Calculated properties

| Crystal | Symmetry | System | Functional | Remark | Result | lab value |
|---|---|---|---|---|---|---|
| Pd8Al | I4/mmm | at 1.5 GPa | GFN1-xTB (tight binding) | - | atomic volume 15.3 A^3/atom | - |
| CrMoP$_{2}$ | P$\bar{6}$m2 | P$\bar{6}$m2-type order, 19% pairs of dissimilar atoms | vdW-DF-cx | - | near-Fermi-level density of states (DOS, window half-width ≈ 0.4 eV) 0.553 states/eV per atom | - |
| ordered In$_{0.5}$Al$_{0.5}$Se | Cm | - | sX-LDA | - | calculated energy gap 1.02 eV | - |
| Cd$_{2}$Ga$_{2}$Sn$_{3}$ | P1 | - | PET-OMAD-S (machine-learned potential) | doubtful | E − E(P$\bar{1}$ order, 50% unlike pairs) -4.352 meV/atom | - |
| Rb$_{2}$Ag$_{2}$ZrSe$_{4}$ | C222 | at 1 GPa | DFT-r2SCAN | doubtful | directional harmonic mean hole mass ⟨1/m$_{h}$*⟩⁻¹ 0.996 mₑ | - |
| Pt3Ni5 | I-4m2 | - | DFT-PBEsol | - | near-Fermi-level density of states (DOS, window half-width ≈ 0.2 eV) 1.607 states/eV per atom; spin polarization near E$_{F}$ -52.62 %; largest on-site spin moment 0.729 μ_B | - |
| CaMnPH | P6$_{3}$mc | constrained to the CaZnPH lattice | DFT-HSE06 | - | largest on-site spin moment 4.327 μ_B | - |
| Zr2TiSnS8 | P-3m1 | - | rev-vdW-DF2 | - | atomic volume 21.7 A^3/atom | - |
| Y$_{3}$In$_{2}$N$_{5}$ | Immm | - | DFT-r2SCAN | - | electron effective mass 0.17 mₑ | - |
| HfTe | P6$_{3}$/mmc | - | DFT-HSE06 | doubtful: it includes the strain energy of another functional's geometry | formation energy per atom -0.71 eV/atom | - |
| NbNi2 | Fd-3m | +0.8% biaxial strain in the (001) plane | MN15-L | - | calculated energy gap 0.00 eV | - |
| V$_{4}$Mn$_{5}$ | I4/mmm | - | OFR2 | - | calculated energy gap 0.00 eV | - |
| Rb$_{2}$SrF$_{2}$I$_{2}$ | I4/mmm | - | PBEsol+D3 | - | bulk modulus B 25 GPa | - |
| Ge6Se5Te | C2/m | +0.5% uniaxial strain along [010] | MACE-MPA-0 (machine-learned potential) | - | atomic volume 23.8 A^3/atom | - |
| TiNb$_{2}$CrN$_{4}$ | R3m | - | DFT-HSE06 | doubtful | formation energy per atom -1.15 eV/atom | - |
| Ta$_{3}$W$_{13}$ | Amm2 | at 2.5 GPa | PET-OMAD-S (machine-learned potential) | - | atomic volume 15.9 A^3/atom | - |
| Cu$_{2}$MnSnS$_{4}$ | Fmm2 | - | HISS | - | directional harmonic mean hole mass ⟨1/m$_{h}$*⟩⁻¹ 0.533 mₑ; largest on-site spin moment 4.519 μ_B | Cu2MnSnS4 (I-42m): ordered moment 4.28 μB (single crystal, for Mn, 2 K, single-crystal neutron diffraction) |
| VGa$_{4}$ | Im$\bar{3}$m | - | DFT-r2SCAN | - | near-Fermi-level density of states (DOS, window half-width ≈ 0.4 eV) 0.576 states/eV per atom; spin polarization near E$_{F}$ -16.29 %; largest on-site spin moment 0.672 μ_B | - |
| Sc3CoAg2 | P4/mmm | - | PBEsol+DMFT | - | largest paramagnetic-state d-shell local moment at long times 0.345 μ_B; instantaneous d-shell moment (maximum over sites) 1.460 μ_B; m*/m$_{band}$ 1.213 | - |
| Ta$_{2}$Ni$_{5}$Pd$_{5}$ | Pmmm | - | DFT-r2SCAN | - | optical reflectance for 589 nm light 59.56 %; n(589 nm) 3.890; optical constant k at λ = 589 nm 3.816; n(193 nm) 1.173; optical constant k at λ = 193 nm 2.153 | - |
| ordered WSe$_{0.25}$Te$_{1.75}$ | Pm | [100] axis strained uniaxially by +2.4% | rev-vdW-DF2 | - | atomic volume 25.3 A^3/atom | - |
| Cd$_{7}$BeS$_{6}$Se$_{2}$ | P3m1 | +2% isotropic strain within the (11$\bar{2}$0) plane | MACE-MPA-0 (machine-learned potential) | - | strain energy 5.008 meV/atom; mean in-plane normal stress in the tension-positive convention 1.588 GPa | - |
| Li$_{2}$MgSnS$_{4}$ | I$\bar{4}$ | - | DFT (LDA) | - | formation energy per atom -1.16 eV/atom | - |
| ZrCoGe | Pnma | [010] axis strained uniaxially by -1% | DFT-r2SCAN | - | near-Fermi-level density of states (DOS, window half-width ≈ 0.4 eV) 0.661 states/eV per atom; strain energy 0.850 meV/atom; uniaxial stress (tension positive) -1.917 GPa | - |
| SnPt3Te8 | P-3m1 | +1% biaxial strain in the (0001) plane | r2SCAN+D3(BJ) | - | (0001) out-of-plane strain -1.198 % | - |
| chalcopyrite AgAlTe$_{2}$ | - | - | DFT-r2SCAN | - | atomic volume 30.7 A^3/atom | volume 29.31 Å³/atom (diffraction) |
| YAlCO | P6$_{3}$mc | - | ωB97X | - | optical absorption threshold at 10 per micron 8.086 eV; optical reflectance for 589 nm light 11.77 %; n(589 nm) 2.045; optical constant k at λ = 589 nm 0.000; n(193 nm) 2.368; optical constant k at λ = 193 nm 0.000 | - |
| LaFeSi | P4/nmm | +3% isotropic strain within the (100) plane | MN15-L | - | near-Fermi-level density of states (DOS, window half-width ≈ 0.2 eV) 0.931 states/eV per atom | - |
| Mg$_{3}$La$_{3}$CoPd$_{2}$ | P$\bar{6}$2m | - | r2SCAN+rVV10 | - | near-Fermi-level density of states (DOS, window half-width ≈ 0.2 eV) 0.750 states/eV per atom | - |
| K$_{2}$NiH$_{4}$ | I4/mmm | - | DFT-PBEsol | - | formation energy per atom -0.16 eV/atom | - |
| Ga6NAs5 | P3m1 | - | M05 | - | calculated lowest direct band-gap energy E$_{dir}$ 0.728 eV | - |
| NiCO5 | P1 | spins parallel | PBE0 | - | net magnetic moment μ 0.29 μB per atom | - |